Simulation summary

MACE-MPA-0 (machine-learned potential) gives ordered Sn₀.₂Si₀.₃Ge₀.₅C (space group C2, no. 5) a bulk modulus of 175 GPa.
revPBE predicts that a (001)-oriented surface of body-centered cubic gold (5.0 Å slab) has a density of states within about 0.2 eV of the Fermi level of 0.270 states/eV per atom.
PBE+D3(BJ) gives a sheet of 1T-TiTe2 (space group P-3m1) (3 layers) a cleavage energy of 0.68 J/m2.
LDA predicts that a (010)-oriented surface of ordered Sn₀.₅Si₀.₅O₂ (space group P2₁2₁2, no. 18) (4.9 Å slab) has an electron affinity of 5.42 eV.
PBE predicts that a (100)-oriented surface of stishovite (silica) (10.5 Å slab) has an electron affinity of 3.88 eV. When SiO2 (amorphous) is measured, the electron affinity is 0.9 eV (300 K, approximate).
HSE06@PBE predicts that HfO2 (space group P42/nmc) has a calculated band gap of 6.46 eV. Experimentally, HfO2 (monoclinic, P21/c) has a band gap of 5.8 eV.
PBEsol gives B_C (5-fold site) in hafnium carbide (space group P6₃mc, no. 186) (1 out of 16) a substitution energy of 1.94 eV.
PBE predicts that Y3LuAl2O9 (space group P31m) has a hole mass (harmonic mean over directions) of 1.587 m_e.
LDA predicts that the (11-20) surface of AlB2-type NbB2 (space group P6/mmm) (6.2 Å film) (remark: doubtful: it includes the strain energy of another functional's geometry) has a surface energy of 3.21 J/m2.
PBE gives ordered H₂Mg₀.₅Cd₀.₅O₂ (space group C2/m, no. 12) a calculated smallest direct gap of 3.067 eV.
r²SCAN gives spinel cadmium aluminate an energy of formation of -2.74 eV/atom. When CdAl2O4 (Fd-3m) is measured, the formation enthalpy is -1917 kJ/mol (298 K, Kubaschewski's thermochemical tables).
PBE0@PBE predicts that the (010) surface of CaZnF4 (space group Cmmm) (10.6 Å film) has a calculated band gap of 7.63 eV.
HSE06@PBE gives a nanosheet of In₂SbI (space group P6₃mc, no. 186) (3 layers thick) a calculated band gap of 0.71 eV.
PBE predicts that a (001)-oriented surface of beta-tungsten (5.7 Å slab) (remark: doubtful) has a density of states within about 0.2 eV of the Fermi level of 1.114 states/eV per atom.
r²SCAN predicts that a (001)-oriented surface of ordered Hf₀.₅Ti₀.₅O₂ (space group P2/c, no. 13) (5.1 Å slab) has a surface energy of 1.25 J/m2.
PET-OMat-S+D3(BJ) (machine-learned potential) gives ordered Sb₂S₁.₅Se₀.₅Te (space group Pm, no. 6) a shear modulus (Hill average) of 17.22 GPa and a Young's modulus (Hill average) of 44.05 GPa.
MACE-MPA-0 (machine-learned potential) gives SnPb₃S₄ (space group P4/mmm, no. 123) an energy of formation of -0.51 eV/atom.
PBE gives Al₂Mg (space group Cmcm, no. 63) a lattice constant a of 4.192 Å, a lattice constant b of 12.61 Å and a lattice constant c of 4.166 Å.
PBEsol gives a (112̄0)-oriented surface of GeSb₂Se₄ (space group R3̄m, no. 166) (3.9 Å slab) an ionization energy of 5.23 eV.
PBEsol predicts that a neutral Ga vacancy in ScGaN2 (space group Pmmn) (32-atom cell) (remark: doubtful) has a net spin moment of the cell of 0.125 μB and a largest spin moment on one atom of 0.017 μB.
r²SCAN gives boron suboxide (space group R3̄m, no. 166) a volume of 7.3 Å³/atom. When it is measured, the volume is 7.37 Å³/atom (diffraction).
PBEsol predicts that the (001) surface of Ni3In2Bi2 (space group C2/m) (10.2 Å film) has a density of states within about 0.2 eV of the Fermi level of 0.630 states/eV per atom.
PBEsol gives tetragonal Ba122 a density of states within about 0.4 eV of the Fermi level of 0.824 states/eV per atom.
PBE predicts that a sheet of TaS2 (remark: doubtful) has a density of states within about 0.4 eV of the Fermi level of 0.602 states/eV per atom.
HSE06 gives the (11-20) surface of Sr2H3I (space group P-3m1) (10.6 Å film) an ionization energy of 4.15 eV.
LDA predicts that a nanosheet of zirconium ditelluride (space group P3̄m1, no. 164) (5 layers thick) has a density of states within about 0.2 eV of the Fermi level of 0.339 states/eV per atom.
SevenNet-0 (machine-learned potential) gives Ti₃Hf₄N₇ (space group R3̄m, no. 166) an elastic constant C44 of 153.7 GPa and a Poisson's ratio (Hill average) of 0.328.
PBE predicts that AlGa₂AsSb₂ (space group Imm2, no. 44) has a lattice constant a of 4.290 Å, a lattice constant b of 4.300 Å, a lattice constant c of 18.11 Å, a density of 4.821 g/cm³, a mean distance to the nearest neighbour of 2.603 Å and a shortest distance between two atoms of 2.535 Å.
LDA predicts that the (001) surface of NiB (space group Cmcm) (7.4 Å film) has a surface energy of 3.09 J/m2.
LDA predicts that a (112̄0)-oriented surface of Ga₃P₂Sb (space group P3m1, no. 156) (6.0 Å slab) has an ionization energy of 5.29 eV.
vdW-DF-cx gives ordered Hf₀.₂₅Zr₀.₂₅Ti₀.₅O₂ (space group Pmmm, no. 47) (remark: doubtful: it includes the strain energy of another functional's geometry) an energy of formation of -3.37 eV/atom.
PBEsol predicts that the (110) surface of WMoN2 (space group Pmm2) (9.1 Å film) has a density of states within about 0.2 eV of the Fermi level of 0.663 states/eV per atom.